Calculated properties

| crystal | space group | system | theory | remark | result | experimental value |
|---|---|---|---|---|---|---|
| hexagonal SnPtLa | P-6m2, no. 187 | -3.6% (11-20) biaxial strain | HSEsol | doubtful | E_strained − E_unstrained 22.50 meV/atom | - |
| cubic Ni4ReSc | F-43m, no. 216 | - | MACE-MPA-0 (machine-learned potential) | - | lowest optical phonon frequency at Γ (imaginary shown as negative) 33.32 cm^-1 | - |
| cubic Au3PdN | Pm-3m, no. 221 | - | PBEsol | - | orientationally averaged unscreened plasma frequency 2.527 eV; direction-averaged resistivity scaling figure of merit (ρ0λ) 38.61 10⁻¹⁶ Ω m²; Poisson's ratio from the Hill-averaged bulk and shear moduli 0.405; polycrystalline P-wave velocity 3.686 km s⁻¹; polycrystalline transverse sound velocity 1.471 km s⁻¹; elastic-constant Debye temperature TD 200.3 K | - |
| tetragonal AgPtMg2 | P4/mmm, no. 123 | - | WC | - | formation energy per atom -0.57 eV/atom | - |
| cubic Zn2AgLi | Fm-3m, no. 225 | - | WC | - | mean density of states in a window of roughly ±0.2 eV centred on EF 0.257 states/eV per atom; Fermi-surface average of vF 12.48 10⁵ m/s | - |
| tetragonal GdTeSe2O | P4/nmm, no. 129 | [100], [001] shear strain component = +3.6% | PET-OMat-S (machine-learned potential) | - | E_strained − E_unstrained 1.543 meV/atom; τ_shear 0.594 GPa | - |
| orthorhombic S | Cmme, no. 67 | pressure: 2 GPa | rev-vdW-DF2 | - | lowest optical phonon frequency at Γ (imaginary shown as negative) 97.39 cm^-1 | - |
| rhombohedral PdGe | R-3m, no. 166 | - | r2SCAN+SOC | - | formation energy per atom -0.21 eV/atom | - |
| Sc2SiSe | R-3m | - | PET-OMAD-S (machine-learned potential) | - | formation energy per atom -1.23 eV/atom | - |
| tetragonal ZnNiGe | P4/nmm, no. 129 | - | SG4 | without LO-TO splitting | ω_max(Γ) 246 cm^-1 | - |
| Au2AgZn | R-3m | - | HSE06 | - | volume 17.0 Å³ per atom | - |
| monoclinic InFrS2 | C2/c, no. 15 | - | optB86b-vdW | - | volume 34.3 Å³ per atom | - |
| trigonal Ag2CaBaAs2 | P-3m1, no. 164 | - | BEEF-vdW | - | formation energy per atom -0.77 eV/atom | - |
| alpha-SnS | Pnma | -1% uniaxial strain along [001] | PBEsol | doubtful: it relaxed to a cell whose proportions differ from the given one's by over 8% | E_strained − E_unstrained 0.191 meV/atom; uniaxial tensile stress (negative in compression) -0.271 GPa | - |
| rhombohedral Cd4SSe2Te | R3m, no. 160 | +2% (10-10) biaxial strain | r²SCAN | without LO-TO splitting | ω_max(Γ) 264 cm^-1 | - |
| tetragonal In2KClBr2 | I4/mmm, no. 139 | - | HSE06 | - | elastic-constant Debye temperature TD 134.2 K | - |
| IrRhCuGa | F-43m | - | MN12-L | - | mean density of states in a window of roughly ±0.2 eV centred on EF 0.770 states/eV per atom; Fermi-surface average of vF 4.538 10⁵ m/s | - |
| tetragonal Al3CoPt2 | P4/mmm, no. 123 | - | HISS | - | mean density of states in a window of roughly ±0.2 eV centred on EF 0.197 states/eV per atom | - |
| InGaPSb | Cc | - | HSE06 | - | calculated VBM–CBM gap 1.02 eV | - |
| monoclinic Hg3Cd2SSeTe3 | Cm, no. 8 | - | HISS | - | volume 31.3 Å³ per atom | - |
| monoclinic TaCuO3 | C2/m, no. 12 | - | r2SCAN+D3(BJ)-ATM | - | lowest optical phonon frequency at Γ (imaginary shown as negative) 44.49 cm^-1; ε∞ (isotropic average) 4.969; static refractive index n(0) averaged over directions 2.229 | - |
| tetragonal LaCa | P4/nmm, no. 129 | - | revTPSS | - | formation energy per atom 0.03 eV/atom | - |
| AgTlTe | Pnma | - | PET-OMAD-S (machine-learned potential) | - | bulk modulus K 43 GPa | - |
| trigonal BiInCl6 | P312, no. 149 | - | PET-MAD-S 1.6+D3(BJ) (machine-learned potential) | without LO-TO splitting | ω_max(Γ) 265 cm^-1 | - |
| α-V2O5 | Pmmn | +3% biaxial strain in the (100) plane | HLE17 | - | calculated VBM–CBM gap 2.05 eV | unstrained V2O5 (layered bulk V2O5, Pmmn): optical gap 2.35 eV (optical measurement from earlier literature) |
| tetragonal SrCs2F4 | I4/mmm, no. 139 | +0.5% (001) biaxial strain | HSE06 | - | calculated min. direct gap 7.609 eV; E_strained − E_unstrained 0.242 meV/atom; ⟨σ∥⟩ (tension positive) 0.318 GPa | - |
| trigonal PbGe2 | P-3m1, no. 164 | - | PBEsol | without LO-TO splitting | ω_max(Γ) 242 cm^-1 | - |
| MgPbSSe | R3m | - | PBEsol | - | bulk modulus K 63 GPa | - |
| RbNaCa2AsSb | P4mm | - | QSGW | - | calculated min. direct gap 2.216 eV | - |
| cubic ordered Hf0.5Ti0.5Al2 | F-43m, no. 216 | - | r²SCAN | doubtful | orientationally averaged unscreened plasma frequency 1.614 eV | - |
| monoclinic Sb3AlNAs3 | Cm, no. 8 | -1.5% (001) biaxial strain | HSE06 | - | calculated VBM–CBM gap 0.00 eV | - |
| tetragonal Bi2Mg2Sr | I4/mmm, no. 139 | -1% (001) biaxial strain | PBEsol+D3 | without LO-TO splitting | ω_max(Γ) 269 cm^-1 | - |